Eu2GeB2O8 (Pbcn): calculated and measured properties

### Volume
| source | value | notes |
|---|---|---|
| DFT (r2SCAN) | 10.91 Å³/atom | calculated |
| experiment | 10.80 Å³/atom | 293 K, diffraction |